* orthorhombic BaBiO₂Cl (space group Cmcm): PET-MAD-S 1.6 (machine-learned potential) G_VRH 19.55 GPa, modulus of elasticity (Hill average) 50.62 GPa
* orthorhombic Sr₄Fe₄O₁₁ (space group Cmmm): HSE06 net magnetic moment μ 0.9 μ_B/atom
* orthorhombic BaTiTe₂H₂ (space group Pmm2): SevenNet-0 (machine-learned potential) wavenumber of the lowest-lying optical phonon at the Brillouin zone centre (negative if imaginary) -181.1 cm⁻¹
* monoclinic TaNbAs₂O₁₀ (space group Pm): r2SCAN theoretical density 6.095 g/cm³, mean NN distance 1.828 Å, lattice parameter a 3.720 Å, unit-cell parameter b 3.569 Å, c 12.09 Å, lattice parameter β (conventional cell) 97.76 °
* monoclinic RuCoNi₂Si₈ (space group P2/m), -1.2% isotropic strain within the (001) plane: PET-OMat-S (machine-learned potential) strain energy 1.881 meV per atom, mean in-plane stress σ_∥ (positive = tensile) -1.779 GPa
* hexagonal In₂GaAlO₆ (space group P-6m2), +1.6% axial strain in the [0001] direction: HSE06@PBE computed E_g^dir 3.694 eV
* hexagonal Pd₂CuPb (space group P-6m2), external pressure of 4 GPa: LDA computed band gap E_g 0.0 eV
* monoclinic Zr₃GeO₈ (space group C2/m): vdW-DF2 formation energy per atom -3.1 eV per atom
* trigonal GaIn₂P₂As (space group P3m1): optB86b-vdW computed E_g^dir 0.236 eV
* orthorhombic PtCo₂Al₆ (space group Immm), constrained to the PtCo₂Si₆ lattice: PBE DOS near E_F (about ±0.2 eV) 0.536 states/eV per atom
* orthorhombic CsRbFe₄As₄ (space group Cmmm), (100)-plane biaxial strain: -3.6%, cell clamped out of plane: PBEsol (remark: doubtful: it includes the strain energy of another functional's geometry) strain energy -4.529 meV per atom
* CuI (space group P3m1), -2% biaxial strain in the (0001) plane: MACE-MPA-0+D3(BJ) (machine-learned potential) volume 24 Å3/atom [experiment: unstrained CuI (F-43m): volume 27.74 Å³/atom (diffraction)]
* monoclinic CuInBr₂I₂ (space group P2/m): PBE+D3(BJ) volume 30 Å3/atom
* trigonal SnSi₂Ge₃ (space group P3m1): GFN1-xTB (tight binding) (remark: without LO-TO splitting) ω_max(Γ) 348 cm⁻¹
* hexagonal sodium sulfide (space group P6₃/mmc): PBE+D4 computed E_g^dir 1.761 eV
* Ni2CdZnO4 (space group Cm): MACE-MPA-0 (machine-learned potential) (remark: not the ground state; doubtful: it relaxed to a cell whose proportions differ from the given one's by over 8%) wavenumber of the lowest-lying optical phonon at the Brillouin zone centre (negative if imaginary) 75.60 cm⁻¹
* orthorhombic vanadium pentoxide (space group Pmm2): PBEsol volume 10 Å3/atom [experiment: V2O5 (Pmmn): volume 12.65 Å³/atom (diffraction)]
* beta-GaS (space group P63/mmc): LDA G_VRH 23.87 GPa, modulus of elasticity (Hill average) 59.12 GPa, total energy with respect to the R-3m structure -5.76 meV per atom, Voigt-Reuss-Hill Poisson ratio ν_VRH 0.238
* tetragonal CuAgCl₂ (space group P4/mmm): PET-MAD-S 1.6 (machine-learned potential) formation energy per atom -0.5 eV per atom
* LiAlSe2 (space group Pna21): PBEsol orientationally averaged effective hole mass (harmonic average) 0.700 m_0
* orthorhombic CdPb₂Se₂Te (space group Imm2): PBEsol formation energy per atom -0.4 eV per atom
* orthorhombic Ti₂MoCN₂ (space group Imm2): optB86b-vdW DOS near E_F (about ±0.2 eV) 0.417 states/eV per atom
* Mg3ZnO4 (space group Cmmm), +1.2% biaxial strain in the (001) plane: PBE volume 10 Å3/atom
* monoclinic Ag₂PbTe₃ (space group Cc): PBEsol formation energy per atom 0.0 eV per atom